First-principles data

Within GLLB-SC, the (11-20) facet of GaBP2 [R3m] (5.2 Å thick film) is found to have a computed smallest direct gap of 1.229 eV.
Within DFT-PBE, the (010) surface of Ge2BiSbTe5 [Cm] (12.1 Å film) is found to have a computed smallest direct gap of 0.500 eV.
The (111) facet of cubic Mg2Ge (18.4 Å thick film) was studied in HSE06+D3(BJ), where its computed smallest direct gap equals 1.432 eV. Experiment gives bulk Mg2Ge (Fm-3m) a smallest direct gap of 1.64 eV.
The (100) facet of Ga2AlSbAs2 [I-4m2] (4.1 Å thick film) was studied in optB88-vdW, where its computed smallest direct gap equals 1.059 eV.
Within DFT (LDA), a freestanding sheet of TiS3 [P2_1/m] (number of layers: 2) (remark: doubtful: the gap is so narrow that the bands may be crossed or inverted) is found to have a computed smallest direct gap of 0.168 eV. Experimentally, bulk TiS3 (P21/m) has a band gap of 1.07 eV (optical absorption).
A freestanding sheet of WMoS2Se2 [Cm] (number of layers: 2) was studied in optB88-vdW, where its computed smallest direct gap equals 1.424 eV. Measurements on WMoS2Se2 (alloy, P63/mmc) find an optical gap of 1.74 eV (nanostructure, UV-Vis absorbance).
Ga4AlAs5 [Cm] was studied in HSE06@PBE, where its computed smallest direct gap equals 1.412 eV. Experimentally, Al0.2Ga0.8As (alloy, F-43m) has a band gap of 1.76 eV (film, low temperature, -400 mV bias, photocurrent onset).
Sb4SeSTe4 [Pm] was studied in hybrid DFT (HSE06), where its computed smallest direct gap equals 0.308 eV.
KNaGeF6 [F-43m] was studied in HSE06@PBE, where its computed smallest direct gap equals 8.034 eV.
cubic Li2S was studied in HSE03, where its computed smallest direct gap equals 5.043 eV.
Within rSCAN, the (100) facet of o-HfO2 [Pca2_1] (5.2 Å thick film) is found to have a computed smallest direct gap of 4.581 eV. Experiment gives bulk HfO2 (phase not stated) a smallest direct gap of 5.9 eV.
SnS2 [Fd-3m] was studied in LAK, where its computed smallest direct gap equals 1.852 eV. As measured, SnS2 (P-3m1) has a smallest direct gap of 2.88 eV (optical measurement).
A freestanding sheet of Sb2Te3 [R-3m] (1-layer-thick film) was studied in hybrid DFT (HSE06), where its computed smallest direct gap equals 1.233 eV.
Within DFT-PBEsol, the (100) facet of YAgTe2 [P-42_1m] (10.4 Å thick film) is found to have a computed smallest direct gap of 0.538 eV.
Within HSE06@PBE, the (111) facet of c-Si (H-passivated thin film, t = 6.3 Å) is found to have a computed smallest direct gap of 2.722 eV. As measured, bulk Si (Fd-3m) has a smallest direct gap of 3.38 eV (298 K, approximate, transition at zone centre, electromodulation reflectance).
Within hybrid DFT (HSE06), the (010) surface of PdSeS [P21/c] (8.5 Å film) is found to have a computed smallest direct gap of 0.946 eV. As measured, bulk PdSeS (alloy, Pbca) has a band gap of 0.65 eV.
MgZnO2 [R-3m] was studied in HSEsol, where its computed smallest direct gap equals 4.005 eV. When MgZnO2 (alloy, P63mc) is measured, the band gap is 4.5 eV (film).
The (100) surface of ZrSiO4 [I-4m2] (5.6 Å film) was studied in DFT-PBEsol, where its computed smallest direct gap equals 3.306 eV.
Within DFT-PBE, the (100) surface of Sr2MgB2O6 [C2/m] (4.0 Å film) is found to have a computed smallest direct gap of 2.544 eV. Measurements on bulk Sr2MgB2O6 (C2/m) find an optical gap of 7.21 eV (single crystal, UV cut-off edge in transmission).
Within DFT (LDA), a freestanding sheet of MoSeTe [P-3m1] (1-layer-thick film) is found to have a computed smallest direct gap of 1.330 eV.
Mg2CdZnO4 [Amm2] was studied in DFT (r2SCAN), where its computed smallest direct gap equals 2.054 eV.
Within HSE06@PBE, the (11-20) facet of InGaN2 [P3m1] (8.4 Å thick film) is found to have a computed smallest direct gap of 1.705 eV. Experiment gives In0.5Ga0.5N (alloy, wurtzite, P63mc) a band gap of 1.75 eV (film, 295 K, optical absorption).
RbTlO [P4/nmm] was studied in PBE+D3, where its computed smallest direct gap equals 1.048 eV.
The (100) surface of Sr2HfZrO6 [I4/m] (8.7 Å film) was studied in DFT-PBE, where its computed smallest direct gap equals 3.650 eV.